| Formula | Symmetry | Case | Functional | Result | observed |
|---|---|---|---|---|---|
| Ca$_{16}$CoSi$_7$O$_{32}$ | P1 | - | HSE06 | calculated band gap 3.18 eV | - |
| NaBiS2 | R-3m | - | HSE06 | calculated band gap 2.13 eV | NaBiS2 (alloy, Fm-3m): band gap 1.4 eV (nanostructure, optical absorption) |
| Zn$_2$VO$_4$ | Imma | - | r2SCAN | elastic shear modulus 61 GPa; modulus of elasticity 166 GPa | - |
| ZnBe$_3$O$_4$ | I-42m | - | r2SCAN | formation enthalpy -2.56 eV/atom | - |
| Ag$_4$TiS$_4$ | I-42m | - | r2SCAN+rVV10 | net magnetization 0.00 Bohr magnetons per atom | - |
| Tl$_5$Te$_3$ | I4/mcm | - | r2SCAN+rVV10 | cell volume per atom 31.7 Å³/atom | volume 31.44 Å³/atom (diffraction) |
| NaGaP | C2/m | - | r2SCAN+rVV10 | cell volume per atom 21.7 Å³/atom | - |
| kesterite ZnAg2GeS4 | I-4 | - | HSE06 | calculated smallest valence-to-conduction band separation at the same k-point 2.15 eV; calculated fundamental gap including spin–orbit effects 2.14 eV | ZnAg2GeS4 (phase not stated): band gap 2.5 eV (powder); ZnAg2GeS4 (tetragonal, I-42m): band gap 2.5 eV |
| Ti$_6$GaSb | Pm-3 | - | r2SCAN | highest magnetic moment on any atom 0.67 Bohr magnetons; μ$_{0M}$ 0.00 T; abs(P(E$_F$)) 0.00 %; E(lowest non-FM order) − E(FM) -7 meV per magnetic atom | - |
| antiperovskite TlCa3N | - | - | r2SCAN+rVV10 | ρ 4.79 g/cm³; energy relative to competing phases 25 meV/atom; atomisation energy per atom 3.55 eV/atom; electronic DOS g(E$_F$) 0.55 per eV per atom | - |
| Fe2P-type Pt2Ge | P-62m | compare: structure | PBEsol | V$_0$ (PBEsol) 15.21 Å³/atom; E$_{form}$ at the PBEsol level -0.377 eV/atom | - |
| PuTa$_2$Ru$_3$ | P4/mmm | - | r2SCAN | net magnetization 0.00 Bohr magnetons per atom | - |